Q: What does PET-OMAD-S (machine-learned potential) give for rock-salt AgBr (Fm-3m) (initially in the B1 phase)?
A: The bulk modulus B_0 is 51 GPa.
In experiments on it, the bulk modulus is 40.7 GPa (298 K, adiabatic).

Task: estimate the SevenNet-l3i5 (machine-learned potential) result for MoO₆Te (P4mm).
Answer: bulk modulus B_0 144 GPa

Q: What does DFT-PBE give for ordered Cu₂S₀.₅Se₀.₅ (Amm2)?
A: The bulk modulus B_0 is 45 GPa.

Q: What does PET-OMat-S (machine-learned potential) give for HfSi2C3 (P3m1)?
A: The bulk modulus B_0 is 172 GPa.

Q: What does DFT-PBEsol give for As₂GaIn₂N (P3m1)?
A: The bulk modulus B_0 is 73 GPa.

Task: estimate the PET-OMAD-S (machine-learned potential) result for Bi₆GaIn₅ (P-4m2).
Answer: bulk modulus B_0 41 GPa

Q: What does SevenNet-0 (machine-learned potential) give for ordered GaAs₀.₇₅P₀.₂₅ (P-43m)?
A: The bulk modulus B_0 is 64 GPa.

Task: estimate the DFT-r2SCAN result for AsTi (Fm-3m).
Answer: bulk modulus B_0 125 GPa

Q: What does DFT (LDA) give for 3C-CSi (F-43m)?
A: The bulk modulus B_0 is 228 GPa.
When CSi (F-43m) is measured, the bulk modulus is 221 GPa (zinc-blende (B3, 3C), powder, 300 K, in situ synchrotron XRD).

Q: What does PET-MAD-S 1.6 (machine-learned potential) give for InC (Fm-3m)?
A: The bulk modulus B_0 is 141 GPa.

Task: estimate the EAM (force field) result for AgAl₂Ti (P4/mmm) (remark: doubtful: it relaxed to a cell whose proportions differ from the given one's by over 8%).
Answer: bulk modulus B_0 83 GPa

Task: estimate the CHGNet 0.3.0 (machine-learned potential) result for VZr (Pm-3m) (remark: not the ground state).
Answer: bulk modulus B_0 141 GPa

Q: What does DFT-r2SCAN give for AgO (P42/mmc)?
A: The bulk modulus B_0 is 120 GPa.

Task: estimate the PET-OMat-S (machine-learned potential) result for Pt4B3 (C2/c).
Answer: bulk modulus B_0 204 GPa

Task: estimate the MACE-MPA-0 (machine-learned potential) result for O₆TeW (P4/mmm).
Answer: bulk modulus B_0 167 GPa

Q: What does PBE+D3(BJ) give for BrHgI (P-4m2)?
A: The bulk modulus B_0 is 15 GPa.